At the HSE06@PBE level, monoclinic Mo3WS6Te2 (Pm) shows a calculated VBM–CBM gap of 0.74 eV.
Experiment gives GaP (P63mc) a band gap of 2.19 eV (nanostructure, film, 10 K, photoluminescence excitation). At the r²SCAN+D3(BJ) level, the (10-10) face of hexagonal gallium phosphide (6.6 Å film) shows a calculated VBM–CBM gap of 1.75 eV.
At the HSE06@PBE level, the (100) face of tetragonal zinc sulfate (I-4) (10.0 Å film) shows a calculated VBM–CBM gap of 6.16 eV.
At the DFT (LDA) level, CaBrCl (P2/m) shows a calculated VBM–CBM gap of 4.53 eV.
At the DFT-HSE06 level, rhombohedral In2AlScO6 (R3) shows a calculated VBM–CBM gap of 4.37 eV.
In experiments on bulk Cu2WS4 (I-42m), the band gap is 2.1 eV (powder, diffuse reflectance). According to HSE03, a two-dimensional (2D) nanosheet of I-copper tungsten sulfide (4 layers) has a calculated VBM–CBM gap of 2.22 eV.
According to HSE06@PBE, trigonal ordered Cd0.5Mg0.5Te (P3m1) has a calculated VBM–CBM gap of 2.12 eV.
At the HSE06@PBE level, the (010) face of monoclinic B4N3P (Cm) (6.8 Å film) shows a calculated VBM–CBM gap of 3.18 eV.
Experimentally, GaSe (P63/mmc) has a band gap of 2.0 eV. According to DFT-HSE06, beta-gallium selenide has a calculated VBM–CBM gap of 1.66 eV.
At the PBE0@PBE level, the (11-20) face of trigonal Cd2PI (P3m1) (8.7 Å film) shows a calculated VBM–CBM gap of 2.79 eV.
At the HSE06@PBE level, monoclinic PtSnS2Se2 (Pm) shows a calculated VBM–CBM gap of 0.75 eV.
At the HSE06@PBE level, monoclinic AlGa2In2As2P3 (Cm) shows a calculated VBM–CBM gap of 1.64 eV.